- W₃S₅Te [Cm]: HSE06+D3 computed electronic band gap 1.5 eV
- GdCd₂(112̄0) slab [P6/mmm], 4.9 Å thick film: r2SCAN computed electronic band gap 0.0 eV
- 1T-hafnium disulfide, sheet, 2L: PBE0@PBE computed electronic band gap 2.8 eV [measured: bulk HfS2 (1T layered, P-3m1): band gap = 2.0 eV]
- HfVSn₂O₈ [Immm]: r2SCAN computed electronic band gap 0.7 eV
- Y₅HfP₆ [C2/m]: TM computed electronic band gap 0.0 eV
- Y4PtIn3, (110) film, about 10 Å thick (on the ordered crystal's own axes), with Sc for the outermost Y: HISS computed electronic band gap 0.0 eV
- BaMgAuGa₂(100) slab [Imm2], 6.7 Å thick film: HISS+SOC computed electronic band gap 0.0 eV
- MgCd₂S₃(101̄0) slab [P3̄m1], 6.5 Å thick film: HSE06 computed electronic band gap 1.7 eV
- Ti₃Te₂ [I4/mmm], sheet, 2L: HSE06+D3(BJ) computed electronic band gap 0.0 eV
- CaY₂Ru(110) slab [P4/mmm], 9.6 Å thick film: HSE06 computed electronic band gap 0.0 eV
- NiAs-type NbS [P63/mmc], (11-20) surface, 4.9 Å film: HSE06 computed electronic band gap 0.0 eV
- ZrTi3Ge2 [I4mm], (100) surface, 3.7 Å film: HSEsol computed electronic band gap 0.0 eV
- Pb₄S₃Se [Pmmn]: HSE06 computed electronic band gap 0.8 eV
- Y₂Pd₂Au(100) slab [P4/mbm], 3.7 Å thick film: HSE06 computed electronic band gap 0.0 eV
- K2LiGaAs2 [Cmce]: optB88-vdW computed electronic band gap 0.8 eV
- Mo₄S₃Te₅ [Cm]: HSE06@PBE computed electronic band gap 0.8 eV
- CdHg3S2Se2 [Amm2]: HSE06 computed electronic band gap 0.4 eV
- SnZr2STe4Se [Cm]: HSEsol computed electronic band gap 0.0 eV
- potassium azide [R3̄m]: HSE06 computed electronic band gap 5.4 eV
- HgZn₄S₃Se₂(100) slab [Imm2], 7.9 Å thick film: vdW-DF-cx computed electronic band gap 1.7 eV
- VPt3Zn2 [P4/mmm]: HSE06 computed electronic band gap 0.0 eV
- Y₂LuScO₆(010) slab [P2₁/c], 5.5 Å thick film: PBEsol computed electronic band gap 3.1 eV
- SrCa₃Zr₄O₁₂ [P4̄2m]: r²SCAN0 computed electronic band gap 6.5 eV
- Hf₃N [R3̄c]: HSE06 computed electronic band gap 0.0 eV